First-principles data

RbCsHgTe (F-43m) / HSE / V/N 44.0 Å3/atom
Ir2Au (Fd-3m) / r2SCAN+rVV10 / V/N 16.3 Å3/atom
Ti4SiN3 (R-3m) / vdW-DF3-opt2 / V/N 11.0 Å3/atom
ZrNbC2 (R3m) / HSE12s+SOC / V/N 12.2 Å3/atom
CoRu7 (Fm-3m) / HISS / V/N 12.7 Å3/atom
Li3CoNi5Ge3 (Imm2) / GGA-PBEsol / V/N 10.9 Å3/atom
CaScCu2Ge2 (P-3m1) / HSE / V/N 18.5 Å3/atom
TiGaSi (Cmcm), under 6 GPa pressure / r²SCAN / V/N 14.3 Å3/atom
CaSn2As (P4/mmm) / SOGGA / V/N 23.6 Å3/atom
Ta2MoSi6 (C222) / LDA / V/N 13.7 Å3/atom
YWO4 (Cmmm), -1% biaxial strain in the (001) plane / HSE / V/N 12.8 Å3/atom
Y6In2GaP3 (C2/m) / PET-OMat-S (machine-learned potential) / V/N 25.7 Å3/atom
NaInS2 (P3m1) / r²SCAN / V/N 23.2 Å3/atom [measured: NaInS2 (R-3m): volume 20.76 Å³/atom (diffraction)]
Mo2Co5NiAl4 (I4/mmm) / SevenNet-l3i5 (machine-learned potential) / V/N 12.4 Å3/atom
PtAu (P4/nmm), 4 + 4 superlattice / GGA-PBEsol / V/N 16.0 Å3/atom
delafossite copper gallium oxide (R-3m), +0.8% uniaxial strain parallel to [0001] / LDA / V/N 10.6 Å3/atom [measured: unstrained CuGaO2 (R-3m): volume 11.32 Å³/atom (diffraction)]